Relaxed structures from a DFT study of interstitial Pt in GaSb (F-43m)

They can include metastable forms and reference structures, such as a clean host or a free molecule. Learned potentials proposed many of the starting structures, and made any amorphous part.

A periodic cell (Ga27PtSb27), relaxed in r2SCAN+rVV10:
55
Lattice="9.157 0 -9.157 0 9.157 -9.157 9.157 9.157 0" pbc="T T T"
Ga 15.274 15.293 -18.276
Sb 13.711 13.762 -16.797
Sb 16.795 16.882 -16.802
Sb 10.691 10.737 -16.741
Ga 15.248 12.239 -15.293
Ga 12.254 9.248 -15.209
Ga 6.092 9.097 -15.149
Sb 16.849 13.921 -14.085
Sb 10.747 7.727 -13.665
Sb 7.607 10.698 -13.699
Sb 13.774 10.763 -13.681
Sb 10.66 13.739 -13.702
Sb 13.643 16.748 -13.698
Ga 6.189 6.198 -12.33
Ga 12.234 6.139 -12.156
Ga 9.154 9.21 -12.161
Ga 6.093 12.231 -12.168
Ga 12.195 12.234 -12.163
Ga 9.159 15.288 -12.179
Ga 15.238 9.184 -12.146
Pt 16.149 13.116 -11.684
Sb 10.693 4.602 -10.683
Sb 7.607 7.682 -10.681
Sb 4.551 10.701 -10.671
Sb 7.628 13.767 -10.654
Sb 13.724 7.663 -10.622
Sb 10.678 10.713 -10.636
Sb 13.769 13.615 -10.57
Sb 10.676 16.823 -10.648
Sb 16.605 10.739 -10.531
Ga 9.175 0.106 -9.157
Ga 9.044 6.033 -9.207
Ga 3.165 6.189 -9.178
Ga 12.196 3.08 -9.149
Ga 12.133 9.124 -9.103
Ga 6.102 9.198 -9.143
Ga 9.17 12.262 -9.122
Ga 15.065 12.054 -8.867
Sb 10.788 13.781 -7.676
Sb 7.545 4.551 -7.603
Sb 10.568 7.57 -7.649
Sb 4.609 7.695 -7.575
Sb 7.624 10.72 -7.635
Sb 13.565 10.549 -7.396
Ga 0.212 6.316 -6.235
Ga 9.12 3.077 -6.075
Ga 6.1 6.121 -6.057
Ga 12.146 6.091 -6.122
Ga 9.091 9.135 -6.117
Ga 2.966 3.077 -5.992
Sb 10.581 10.667 -4.555
Sb 4.564 4.599 -4.538
Sb 7.603 7.658 -4.521
Ga 0.04 3.194 -3.17
Ga 3.007 0.028 -3.031

A periodic cell (Ga27PtSb27, charge +2), relaxed in HSE06:
55
Lattice="9.157 0 -9.157 0 9.157 -9.157 9.157 9.157 0" pbc="T T T"
Sb 16.718 16.84 -16.858
Sb 10.626 10.722 -16.843
Sb 13.718 13.747 -16.816
Ga 9.168 6.279 -15.364
Ga 12.131 9.2 -15.349
Sb 10.645 13.747 -13.757
Sb 16.955 13.72 -13.803
Sb 13.708 16.813 -13.762
Sb 10.692 7.661 -13.737
Sb 13.734 10.568 -13.734
Sb 7.614 10.683 -13.74
Pt 14.509 12.978 -12.971
Ga 15.221 15.317 -12.257
Ga 9.123 9.153 -12.227
Ga 12.126 12.274 -12.177
Sb 10.61 16.839 -10.755
Sb 10.699 4.588 -10.682
Sb 7.621 7.576 -10.691
Sb 13.713 7.615 -10.688
Sb 10.672 10.628 -10.679
Sb 4.575 10.683 -10.695
Sb 16.738 10.731 -10.733
Sb 7.61 13.721 -10.7
Sb 13.655 13.707 -10.529
Ga 9.164 6.092 -9.15
Ga 2.96 6.277 -9.159
Ga 6.094 9.155 -9.19
Ga 18.256 9.213 -9.215
Ga 9.147 12.23 -9.173
Ga 6.11 3.045 -9.106
Ga 12.224 9.153 -9.144
Sb 10.663 13.752 -7.658
Sb 7.623 4.59 -7.62
Sb 10.677 7.626 -7.635
Sb 4.579 7.659 -7.627
Sb 7.639 10.632 -7.64
Sb 13.708 10.693 -7.617
Ga 6.161 12.286 -6.186
Ga 6.085 0.034 -6.109
Ga 3.04 3.096 -6.116
Ga 9.13 3.059 -6.104
Ga 6.081 6.109 -6.111
Ga 12.206 6.105 -6.104
Ga 9.172 9.154 -6.086
Sb 4.571 4.586 -4.585
Sb 7.622 7.617 -4.601
Sb 10.7 10.693 -4.603
Ga 3.048 0.035 -3.067
Ga 6.087 3.052 -3.068
Ga 3.046 6.109 -3.074
Ga 9.116 6.09 -3.071
Ga 0.055 3.044 -3.04
Ga 6.119 9.111 -3.034
Ga 3.059 3.059 -0.018
Ga 6.085 6.09 -0.034

A periodic cell (Ga27PtSb27, charge +1, net moment 1 μB), relaxed in HSE06:
55
Lattice="9.157 0 -9.157 0 9.157 -9.157 9.157 9.157 0" pbc="T T T"
Sb 10.712 10.628 -16.829
Sb 13.716 13.732 -16.798
Sb 16.834 16.722 -16.834
Ga 6.212 9.158 -15.363
Ga 12.218 9.155 -15.237
Ga 15.237 12.243 -15.236
Sb 10.528 13.705 -13.756
Sb 13.76 16.921 -13.761
Sb 10.685 7.629 -13.722
Sb 7.636 10.669 -13.74
Sb 13.722 10.683 -13.721
Sb 16.801 13.73 -13.719
Pt 12.986 14.452 -12.977
Ga 6.14 6.134 -12.221
Ga 12.204 6.099 -12.203
Ga 9.159 9.159 -12.206
Ga 15.236 9.155 -12.216
Ga 12.189 12.178 -12.18
Sb 10.677 4.581 -10.677
Sb 7.612 7.647 -10.657
Sb 13.721 7.629 -10.683
Sb 16.832 10.624 -10.714
Sb 4.583 10.701 -10.683
Sb 7.612 13.735 -10.692
Sb 10.73 16.737 -10.726
Sb 10.646 10.694 -10.646
Sb 13.764 13.703 -10.523
Ga 9.156 6.113 -9.158
Ga 12.205 9.158 -9.156
Ga 9.208 18.252 -9.204
Ga 6.208 2.964 -9.146
Ga 3.066 6.131 -9.103
Ga 6.095 9.189 -9.139
Ga 9.136 12.255 -9.133
Sb 7.635 4.574 -7.633
Sb 4.592 7.65 -7.601
Sb 10.654 7.645 -7.614
Sb 7.614 10.712 -7.613
Sb 13.744 10.664 -7.636
Sb 10.698 13.732 -7.61
Ga 9.151 2.968 -6.199
Ga 3.077 3.049 -6.102
Ga 0.021 6.092 -6.08
Ga 6.106 6.096 -6.102
Ga 12.219 6.135 -6.137
Ga 9.141 9.189 -6.093
Sb 4.578 4.581 -4.577
Sb 7.603 7.652 -4.59
Sb 10.684 10.701 -4.583
Ga 0.014 3.057 -3.052
Ga 6.105 3.052 -3.069
Ga 9.105 6.136 -3.06
Ga 3.051 0.047 -3.05
Ga 3.051 3.058 -0.012
Ga 6.079 6.094 -0.016

A periodic cell (Ga27PtSb27), relaxed in HSE06:
55
Lattice="9.157 0 -9.157 0 9.157 -9.157 9.157 9.157 0" pbc="T T T"
Sb 10.709 10.636 -16.829
Sb 13.71 13.75 -16.788
Sb 16.84 16.736 -16.841
Ga 15.357 18.296 -15.352
Ga 12.223 9.156 -15.239
Ga 15.232 12.244 -15.23
Sb 10.529 13.721 -13.788
Sb 13.768 16.913 -13.775
Sb 10.684 7.64 -13.725
Sb 7.633 10.664 -13.746
Sb 13.716 10.695 -13.713
Sb 16.791 13.75 -13.714
Pt 13.002 14.454 -12.993
Ga 6.132 6.126 -12.181
Ga 12.203 6.101 -12.202
Ga 9.164 9.167 -12.197
Ga 15.241 9.154 -12.22
Ga 12.193 12.201 -12.177
Sb 10.674 4.585 -10.674
Sb 13.724 7.639 -10.683
Sb 7.624 7.662 -10.664
Sb 16.832 10.633 -10.71
Sb 4.58 10.698 -10.683
Sb 10.662 10.716 -10.661
Sb 7.608 13.737 -10.682
Sb 10.741 16.73 -10.737
Sb 13.803 13.723 -10.524
Ga 9.148 6.115 -9.152
Ga 15.233 6.09 -9.166
Ga 12.198 9.164 -9.162
Ga 9.22 18.245 -9.217
Ga 6.194 2.953 -9.135
Ga 3.065 6.102 -9.109
Ga 6.096 9.179 -9.137
Ga 9.136 12.236 -9.131
Sb 7.637 4.57 -7.635
Sb 4.585 7.643 -7.609
Sb 10.659 7.659 -7.628
Sb 7.608 10.715 -7.607
Sb 13.748 10.66 -7.633
Sb 10.689 13.734 -7.607
Ga 9.141 2.959 -6.186
Ga 3.073 3.042 -6.104
Ga 0.015 6.09 -6.079
Ga 6.108 6.093 -6.104
Ga 12.174 6.122 -6.129
Ga 9.14 9.179 -6.095
Sb 4.578 4.581 -4.575
Sb 7.612 7.644 -4.583
Sb 10.684 10.7 -4.581
Ga 3.065 0.031 -3.064
Ga 6.107 3.043 -3.066
Ga 0.007 3.059 -3.057
Ga 9.111 6.106 -3.058
Ga 3.058 3.059 -0.006

A periodic cell (Ga27PtSb27, charge +4), relaxed in HSE06:
55
Lattice="9.157 0 -9.157 0 9.157 -9.157 9.157 9.157 0" pbc="T T T"
Sb 10.733 10.692 -16.754
Sb 13.724 13.723 -16.822
Sb 16.772 16.739 -16.797
Ga 15.204 12.198 -15.286
Ga 9.165 12.189 -15.248
Sb 13.66 16.737 -13.922
Sb 13.728 10.63 -13.763
Sb 16.75 13.696 -13.779
Sb 10.679 7.591 -13.739
Sb 7.655 10.687 -13.678
Sb 10.671 13.722 -13.73
Ga 12.132 12.104 -12.285
Ga 9.162 3.054 -12.198
Ga 6.184 6.12 -12.16
Ga 9.165 9.11 -12.226
Ga 15.226 9.134 -12.212
Pt 12.934 15.96 -11.507
Sb 10.504 16.768 -10.769
Sb 10.684 4.565 -10.706
Sb 13.713 7.607 -10.703
Sb 10.651 10.628 -10.684
Sb 4.605 10.711 -10.653
Sb 16.771 10.655 -10.728
Sb 13.701 13.524 -10.745
Sb 7.593 13.728 -10.684
Sb 7.653 7.633 -10.642
Ga 12.189 3.067 -9.177
Ga 9.166 6.072 -9.187
Ga 15.231 6.112 -9.182
Ga 12.206 9.13 -9.191
Ga 6.112 9.171 -9.159
Ga 9.138 12.204 -9.213
Ga 3.091 6.162 -9.095
Ga 9.13 0.095 -9.044
Ga 6.202 3.031 -9.049
Sb 10.642 7.63 -7.68
Sb 10.659 13.706 -7.683
Sb 7.673 4.593 -7.591
Sb 4.621 7.644 -7.608
Sb 13.694 10.647 -7.646
Sb 7.629 10.703 -7.632
Ga 12.105 6.04 -6.214
Ga 6.196 0.086 -6.115
Ga 3.073 3.065 -6.115
Ga 0.006 6.114 -6.112
Ga 6.085 6.077 -6.105
Ga 3.038 9.111 -6.1
Ga 9.121 9.133 -6.141
Sb 4.563 4.567 -4.583
Sb 7.577 7.636 -4.615
Sb 10.648 10.645 -4.635
Ga 6.087 3.071 -3.069
Ga 3.048 6.091 -3.065
Ga 9.045 6.056 -3.142
Ga 3.073 0.096 -2.997

A periodic cell (Ga27PtSb27, charge +3, net moment 1 μB), relaxed in HSE06:
55
Lattice="9.157 0 -9.157 0 9.157 -9.157 9.157 9.157 0" pbc="T T T"
Sb 10.728 10.694 -16.753
Sb 13.724 13.721 -16.828
Sb 16.776 16.749 -16.796
Ga 15.208 12.195 -15.292
Ga 9.171 12.205 -15.245
Sb 13.705 16.74 -13.918
Sb 13.73 10.636 -13.761
Sb 16.757 13.68 -13.771
Sb 10.678 7.59 -13.741
Sb 7.662 10.691 -13.687
Sb 10.682 13.733 -13.728
Ga 12.145 12.12 -12.274
Ga 6.171 6.136 -12.207
Ga 9.169 9.114 -12.221
Pt 12.942 15.971 -11.487
Sb 10.677 4.56 -10.705
Sb 7.648 7.629 -10.662
Sb 13.713 7.611 -10.705
Sb 10.658 10.637 -10.686
Sb 4.593 10.696 -10.666
Sb 16.766 10.664 -10.718
Sb 13.705 13.546 -10.727
Sb 7.59 13.724 -10.69
Sb 10.504 16.757 -10.717
Ga 12.193 3.06 -9.179
Ga 9.161 6.079 -9.184
Ga 15.235 6.113 -9.181
Ga 12.204 9.133 -9.184
Ga 6.104 9.159 -9.164
Ga 9.13 12.199 -9.209
Ga 9.125 0.11 -9.064
Ga 6.183 3.045 -9.073
Ga 3.047 6.159 -9.098
Sb 10.648 7.626 -7.675
Sb 13.703 10.66 -7.652
Sb 10.658 13.687 -7.67
Sb 7.665 4.59 -7.598
Sb 4.601 7.635 -7.615
Sb 7.623 10.689 -7.64
Ga 12.132 6.053 -6.202
Ga 6.187 0.104 -6.126
Ga 3.059 3.049 -6.11
Ga 6.083 6.082 -6.106
Ga 3.042 9.115 -6.096
Ga 9.124 9.133 -6.138
Ga 9.154 15.263 -6.113
Sb 4.563 4.561 -4.588
Sb 7.586 7.629 -4.612
Sb 10.659 10.63 -4.615
Ga 6.085 3.062 -3.067
Ga 3.046 6.083 -3.063
Ga 9.06 6.061 -3.123
Ga 6.077 9.134 -3.058
Ga 3.068 0.067 -3.014
Ga 9.159 12.2 -3.05

A periodic cell (Ga27PtSb27, charge +2, net moment 2 μB), relaxed in HSE06:
55
Lattice="9.157 0 -9.157 0 9.157 -9.157 9.157 9.157 0" pbc="T T T"
Sb 10.718 10.635 -16.831
Sb 13.738 13.727 -16.806
Sb 16.836 16.735 -16.836
Ga 12.209 9.154 -15.243
Ga 15.247 12.23 -15.248
Sb 13.749 16.957 -13.764
Sb 10.683 7.624 -13.726
Sb 7.652 10.687 -13.736
Sb 13.737 10.665 -13.74
Sb 10.538 13.692 -13.714
Sb 16.805 13.728 -13.743
Pt 12.98 14.484 -12.977
Ga 6.145 6.144 -12.257
Ga 12.205 6.108 -12.205
Ga 9.147 9.151 -12.21
Ga 15.241 9.155 -12.21
Ga 12.211 12.147 -12.187
Sb 10.681 4.576 -10.682
Sb 7.611 7.635 -10.659
Sb 13.725 7.624 -10.685
Sb 16.834 10.633 -10.724
Sb 4.59 10.694 -10.678
Sb 10.649 10.677 -10.653
Sb 7.608 13.722 -10.675
Sb 10.718 16.745 -10.712
Sb 13.715 13.679 -10.529
Ga 6.218 2.983 -9.152
Ga 9.155 6.111 -9.16
Ga 15.243 6.104 -9.171
Ga 9.197 18.271 -9.197
Ga 3.033 6.125 -9.092
Ga 6.087 9.178 -9.134
Ga 12.213 9.154 -9.146
Ga 9.137 12.238 -9.132
Sb 7.638 4.581 -7.63
Sb 4.585 7.631 -7.607
Sb 10.652 7.635 -7.617
Sb 7.622 10.689 -7.62
Sb 13.743 10.683 -7.649
Sb 10.682 13.721 -7.606
Ga 6.224 0.028 -6.212
Ga 9.159 2.986 -6.204
Ga 3.068 3.055 -6.1
Ga 0.017 6.102 -6.088
Ga 6.097 6.1 -6.094
Ga 12.264 6.156 -6.149
Ga 9.136 9.179 -6.08
Sb 4.577 4.571 -4.574
Sb 7.61 7.629 -4.582
Sb 10.683 10.693 -4.588
Ga 0.012 3.068 -3.057
Ga 6.103 3.058 -3.062
Ga 3.029 0.057 -3.024
Ga 9.096 6.128 -3.022
Ga 3.054 3.066 -0.011

A periodic cell (Ga27PtSb27, charge +2), relaxed in DD-RSH-CAM:
55
Lattice="9.157 0 -9.157 0 9.157 -9.157 9.157 9.157 0" pbc="T T T"
Sb 16.715 16.84 -16.861
Sb 10.623 10.722 -16.846
Sb 13.72 13.742 -16.81
Ga 9.167 6.28 -15.363
Ga 12.128 9.2 -15.352
Sb 10.65 13.742 -13.755
Sb 16.952 13.734 -13.801
Sb 13.711 16.809 -13.758
Sb 10.692 7.662 -13.738
Sb 13.727 10.568 -13.744
Sb 7.616 10.681 -13.739
Pt 14.517 12.971 -12.964
Ga 15.225 15.312 -12.252
Ga 9.123 9.151 -12.224
Ga 12.134 12.267 -12.178
Sb 10.607 16.839 -10.758
Sb 10.7 4.588 -10.682
Sb 7.622 7.574 -10.69
Sb 13.713 7.615 -10.687
Sb 10.672 10.628 -10.681
Sb 4.577 10.681 -10.693
Sb 16.734 10.734 -10.737
Sb 7.612 13.717 -10.697
Sb 13.657 13.72 -10.532
Ga 2.96 6.278 -9.161
Ga 6.098 9.154 -9.19
Ga 18.252 9.215 -9.218
Ga 9.149 12.226 -9.171
Ga 6.107 3.05 -9.109
Ga 9.165 6.093 -9.149
Ga 12.223 9.155 -9.144
Sb 10.661 13.756 -7.66
Sb 7.623 4.589 -7.62
Sb 10.679 7.625 -7.634
Sb 4.578 7.659 -7.627
Sb 7.638 10.631 -7.641
Sb 13.708 10.694 -7.616
Ga 6.162 12.278 -6.179
Ga 6.085 0.034 -6.108
Ga 3.038 3.1 -6.119
Ga 9.13 3.06 -6.103
Ga 6.08 6.111 -6.111
Ga 12.207 6.104 -6.103
Ga 9.172 9.155 -6.087
Sb 4.571 4.585 -4.585
Sb 7.623 7.618 -4.601
Sb 10.7 10.694 -4.603
Ga 3.05 0.035 -3.067
Ga 6.087 3.052 -3.068
Ga 3.045 6.111 -3.075
Ga 9.115 6.087 -3.072
Ga 0.053 3.049 -3.042
Ga 6.114 9.115 -3.04
Ga 3.06 3.06 -0.017
Ga 6.083 6.087 -0.034

A periodic cell (Ga27PtSb27, charge +1, net moment 1 μB), relaxed in DD-RSH-CAM:
55
Lattice="9.157 0 -9.157 0 9.157 -9.157 9.157 9.157 0" pbc="T T T"
Sb 10.713 10.625 -16.83
Sb 13.713 13.735 -16.794
Sb 16.836 16.719 -16.835
Ga 6.212 9.156 -15.363
Ga 12.219 9.156 -15.235
Ga 15.235 12.245 -15.234
Sb 10.531 13.702 -13.765
Sb 13.765 16.918 -13.766
Sb 10.684 7.63 -13.721
Sb 7.636 10.666 -13.741
Sb 13.717 10.688 -13.717
Sb 16.797 13.734 -13.715
Pt 12.982 14.458 -12.974
Ga 6.136 6.137 -12.214
Ga 12.204 6.1 -12.203
Ga 9.158 9.161 -12.202
Ga 15.234 9.156 -12.217
Ga 12.184 12.187 -12.175
Sb 10.675 4.581 -10.676
Sb 7.614 7.648 -10.657
Sb 13.72 7.63 -10.682
Sb 16.833 10.621 -10.715
Sb 4.583 10.7 -10.683
Sb 7.612 13.735 -10.692
Sb 10.733 16.733 -10.73
Sb 10.646 10.694 -10.646
Sb 13.775 13.701 -10.526
Ga 9.154 6.116 -9.156
Ga 12.202 9.16 -9.156
Ga 9.21 18.249 -9.207
Ga 6.208 2.961 -9.145
Ga 3.07 6.126 -9.107
Ga 6.096 9.19 -9.139
Ga 9.136 12.254 -9.133
Sb 7.635 4.572 -7.633
Sb 4.593 7.649 -7.602
Sb 10.654 7.646 -7.616
Sb 7.612 10.714 -7.611
Sb 13.745 10.662 -7.636
Sb 10.698 13.731 -7.61
Ga 9.15 2.966 -6.199
Ga 3.078 3.048 -6.104
Ga 0.021 6.091 -6.079
Ga 6.107 6.096 -6.103
Ga 12.211 6.137 -6.133
Ga 9.141 9.19 -6.095
Sb 4.578 4.581 -4.576
Sb 7.604 7.652 -4.59
Sb 10.685 10.7 -4.583
Ga 3.054 0.044 -3.053
Ga 0.013 3.058 -3.052
Ga 6.106 3.051 -3.071
Ga 9.109 6.131 -3.064
Ga 3.052 3.059 -0.011
Ga 6.077 6.093 -0.015

A periodic cell (Ga27PtSb27), relaxed in DD-RSH-CAM:
55
Lattice="9.157 0 -9.157 0 9.157 -9.157 9.157 9.157 0" pbc="T T T"
Sb 10.71 10.634 -16.831
Sb 13.708 13.752 -16.785
Sb 16.844 16.733 -16.844
Ga 15.36 18.296 -15.355
Ga 12.224 9.157 -15.238
Ga 15.231 12.245 -15.228
Sb 10.531 13.716 -13.791
Sb 13.773 16.912 -13.78
Sb 10.684 7.641 -13.724
Sb 7.632 10.664 -13.745
Sb 13.714 10.698 -13.71
Sb 16.789 13.752 -13.712
Pt 12.997 14.46 -12.989
Ga 6.13 6.13 -12.179
Ga 12.202 6.101 -12.202
Ga 9.164 9.168 -12.197
Ga 15.239 9.155 -12.221
Ga 12.19 12.205 -12.174
Sb 10.673 4.586 -10.673
Sb 13.723 7.64 -10.683
Sb 7.626 7.664 -10.662
Sb 16.834 10.631 -10.711
Sb 4.58 10.699 -10.683
Sb 10.66 10.715 -10.659
Sb 7.608 13.736 -10.682
Sb 10.745 16.727 -10.742
Sb 13.807 13.719 -10.526
Ga 9.148 6.115 -9.151
Ga 15.231 6.09 -9.166
Ga 12.197 9.165 -9.162
Ga 9.224 18.242 -9.22
Ga 6.196 2.951 -9.134
Ga 3.067 6.1 -9.11
Ga 6.096 9.179 -9.137
Ga 9.134 12.235 -9.13
Sb 7.636 4.57 -7.634
Sb 4.585 7.644 -7.609
Sb 10.658 7.661 -7.63
Sb 7.606 10.716 -7.605
Sb 13.748 10.659 -7.632
Sb 10.689 13.733 -7.607
Ga 9.14 2.956 -6.188
Ga 3.074 3.042 -6.104
Ga 0.015 6.09 -6.077
Ga 6.108 6.092 -6.104
Ga 12.171 6.125 -6.127
Ga 9.14 9.179 -6.095
Sb 4.578 4.582 -4.575
Sb 7.612 7.645 -4.583
Sb 10.683 10.7 -4.581
Ga 3.067 0.03 -3.067
Ga 6.108 3.043 -3.067
Ga 0.006 3.06 -3.057
Ga 9.112 6.104 -3.059
Ga 3.057 3.06 -0.005

A periodic cell (Ga27PtSb27, charge +4), relaxed in DD-RSH-CAM:
55
Lattice="9.157 0 -9.157 0 9.157 -9.157 9.157 9.157 0" pbc="T T T"
Sb 10.735 10.694 -16.753
Sb 13.724 13.723 -16.821
Sb 16.772 16.74 -16.796
Ga 15.204 12.198 -15.284
Ga 9.168 12.191 -15.244
Sb 13.668 16.743 -13.924
Sb 13.726 10.63 -13.763
Sb 16.749 13.698 -13.778
Sb 10.678 7.588 -13.74
Sb 7.656 10.688 -13.676
Sb 10.674 13.725 -13.725
Ga 12.136 12.107 -12.279
Ga 6.175 6.119 -12.166
Ga 9.164 9.107 -12.225
Ga 15.226 9.136 -12.21
Pt 12.924 15.951 -11.517
Sb 10.503 16.774 -10.761
Sb 10.683 4.563 -10.708
Sb 13.713 7.606 -10.703
Sb 10.65 10.627 -10.684
Sb 4.603 10.708 -10.656
Sb 16.773 10.656 -10.726
Sb 13.708 13.527 -10.737
Sb 7.593 13.728 -10.683
Sb 7.647 7.63 -10.645
Ga 12.191 3.067 -9.18
Ga 9.165 6.072 -9.19
Ga 15.232 6.113 -9.181
Ga 12.207 9.132 -9.189
Ga 6.112 9.172 -9.16
Ga 9.139 12.205 -9.211
Ga 3.086 6.16 -9.103
Ga 9.133 0.094 -9.044
Ga 6.201 3.033 -9.049
Sb 10.641 7.631 -7.681
Sb 10.662 13.708 -7.686
Sb 7.675 4.592 -7.59
Sb 4.618 7.64 -7.613
Sb 13.697 10.647 -7.645
Sb 7.629 10.703 -7.632
Ga 12.108 6.045 -6.21
Ga 6.196 0.085 -6.111
Ga 3.068 3.064 -6.116
Ga 0.006 6.108 -6.113
Ga 6.084 6.077 -6.107
Ga 3.038 9.109 -6.101
Ga 9.122 9.135 -6.139
Sb 4.561 4.565 -4.585
Sb 7.575 7.637 -4.615
Sb 10.652 10.643 -4.634
Ga 6.086 3.072 -3.068
Ga 3.048 6.09 -3.066
Ga 9.046 6.062 -3.138
Ga 3.072 0.087 -3.001
Ga 0.005 3.053 -3.047

A periodic cell (Ga27PtSb27, charge +3, net moment 1 μB), relaxed in DD-RSH-CAM:
55
Lattice="9.157 0 -9.157 0 9.157 -9.157 9.157 9.157 0" pbc="T T T"
Sb 10.73 10.694 -16.752
Sb 13.724 13.722 -16.827
Sb 16.777 16.752 -16.795
Ga 15.209 12.197 -15.291
Ga 9.174 12.206 -15.242
Sb 13.709 16.749 -13.917
Sb 13.73 10.636 -13.761
Sb 16.756 13.682 -13.77
Sb 10.676 7.587 -13.743
Sb 7.664 10.692 -13.684
Sb 10.685 13.735 -13.724
Ga 12.15 12.124 -12.269
Ga 6.163 6.132 -12.211
Ga 9.168 9.111 -12.22
Ga 15.234 9.136 -12.213
Pt 12.933 15.963 -11.496
Sb 10.675 4.558 -10.707
Sb 7.642 7.624 -10.664
Sb 13.713 7.61 -10.705
Sb 10.657 10.637 -10.686
Sb 4.591 10.692 -10.67
Sb 16.767 10.664 -10.717
Sb 13.712 13.548 -10.719
Sb 7.59 13.725 -10.689
Sb 10.504 16.766 -10.713
Ga 9.16 6.08 -9.186
Ga 15.236 6.115 -9.18
Ga 12.205 9.135 -9.183
Ga 6.104 9.159 -9.165
Ga 9.131 12.2 -9.208
Ga 9.127 0.109 -9.063
Ga 6.183 3.045 -9.072
Ga 3.045 6.155 -9.106
Sb 10.647 7.627 -7.675
Sb 13.705 10.659 -7.65
Sb 10.661 13.688 -7.671
Sb 7.668 4.59 -7.596
Sb 4.6 7.631 -7.62
Sb 7.623 10.689 -7.639
Ga 12.134 6.059 -6.198
Ga 6.187 0.103 -6.123
Ga 6.082 6.083 -6.107
Ga 3.043 9.112 -6.096
Ga 9.124 9.136 -6.137
Ga 12.213 12.205 -6.111
Ga 9.154 15.258 -6.115
Sb 4.561 4.559 -4.59
Sb 7.585 7.629 -4.612
Sb 10.66 10.63 -4.614
Ga 6.083 3.062 -3.067
Ga 3.046 6.083 -3.064
Ga 9.063 6.066 -3.12
Ga 9.158 12.199 -3.054
Ga 3.065 0.061 -3.019
Ga 3.037 3.06 -0.024

A periodic cell (Ga27PtSb27, charge +2, net moment 2 μB), relaxed in DD-RSH-CAM:
55
Lattice="9.157 0 -9.157 0 9.157 -9.157 9.157 9.157 0" pbc="T T T"
Sb 10.72 10.632 -16.833
Sb 13.734 13.729 -16.803
Sb 16.836 16.732 -16.837
Ga 12.21 9.153 -15.242
Ga 15.246 12.231 -15.247
Sb 13.753 16.955 -13.766
Sb 10.682 7.626 -13.725
Sb 7.653 10.688 -13.736
Sb 13.735 10.668 -13.738
Sb 10.539 13.691 -13.724
Sb 16.801 13.73 -13.739
Pt 12.974 14.49 -12.971
Ga 6.142 6.145 -12.251
Ga 12.204 6.109 -12.204
Ga 9.145 9.151 -12.208
Ga 15.24 9.155 -12.211
Ga 12.208 12.153 -12.186
Sb 10.681 4.577 -10.682
Sb 7.612 7.635 -10.656
Sb 13.724 7.626 -10.684
Sb 16.836 10.631 -10.727
Sb 4.591 10.695 -10.679
Sb 10.648 10.675 -10.653
Sb 7.607 13.722 -10.675
Sb 10.721 16.741 -10.715
Sb 13.725 13.68 -10.531
Ga 6.222 2.982 -9.152
Ga 9.155 6.111 -9.16
Ga 15.24 6.103 -9.171
Ga 9.199 18.268 -9.199
Ga 3.037 6.122 -9.094
Ga 6.087 9.179 -9.134
Ga 12.211 9.154 -9.144
Ga 9.138 12.237 -9.132
Sb 7.637 4.583 -7.629
Sb 4.586 7.631 -7.606
Sb 10.65 7.636 -7.617
Sb 7.622 10.691 -7.619
Sb 13.744 10.683 -7.65
Sb 10.682 13.721 -7.605
Ga 6.225 0.028 -6.212
Ga 9.159 2.985 -6.208
Ga 3.07 3.054 -6.1
Ga 0.017 6.102 -6.086
Ga 6.096 6.099 -6.093
Ga 12.258 6.157 -6.145
Ga 9.136 9.179 -6.081
Sb 4.576 4.572 -4.573
Sb 7.61 7.63 -4.583
Sb 10.683 10.694 -4.589
Ga 0.013 3.068 -3.057
Ga 6.103 3.057 -3.063
Ga 3.031 0.056 -3.025
Ga 9.098 6.125 -3.025
Ga 3.054 3.066 -0.011
